How well do first-principles methods describe orthorhombic InS (Pnnm)?

Density: measured: 5.18 g/cm³; 5.2 g/cm³ (orthorhombic, 298 K) | calculated: HSEsol 5.18 g/cm³; HSE06+D3 5.38 g/cm³; vdW-DF-cx 5.33 g/cm³; vdW-DF3-opt2 5.18 g/cm³; r²SCAN+U+rVV10 5.15 g/cm³; DFT (PBEsol) 5.283 g/cm³; rev-vdW-DF2 5.15 g/cm³; optB86b-vdW 5.18 g/cm³; r²SCAN+rVV10 5.15 g/cm³; r²SCAN+D3(BJ) 5.126 g/cm³
Highest zone-center phonon (calculated without LO-TO splitting): measured: 317.6 cm⁻¹ (single crystal, 300 K, Raman scattering) | calculated: PET-MAD-S 1.6 (machine-learned potential) 340.4 cm⁻¹; PET-OMAD-S (machine-learned potential) 314 cm⁻¹; r²SCAN+D3(BJ) 337.9 cm⁻¹; rev-vdW-DF2 311.6 cm⁻¹; DFT (PBEsol) 317.9 cm⁻¹; WC 308.9 cm⁻¹; MACE-MPA-0 (machine-learned potential) 303.6 cm⁻¹; HSEsol 348 cm⁻¹
Electron mass: measured: 0.4 m_e (orthorhombic) | calculated: r2SCAN meta-GGA 0.27 m_e; DFT (PBEsol) 0.237 m_e; TASK 0.274 m_e; DFT-LDA 0.232 m_e; HSE06 hybrid DFT 0.252 m_e; r²SCAN+rVV10 0.3 m_e